| crystal | space group | experimental value | theory | result |
|---|---|---|---|---|
| cubic BaPd3Hf4O12 | Im-3 | - | HSE06 | calculated Eg (direct) 2.88 eV; calculated electronic band gap Eg with SOC included 2.85 eV |
| monoclinic As2Te2Se | P2_1/c | - | HSE06 | calculated Eg (direct) 1.53 eV |
| Gd3Ga5O12 | Ia-3d | band gap 5.7 eV (garnet, 298 K), band gap 5.66 eV (single crystal, spectroscopic ellipsometry and transmittance) | HSE06 | calculated Eg (direct) 5.17 eV; calculated electronic band gap Eg with SOC included 5.14 eV |
| Ga2MoO6 | P42/mnm | - | HSE06 | calculated Eg (direct) 2.00 eV |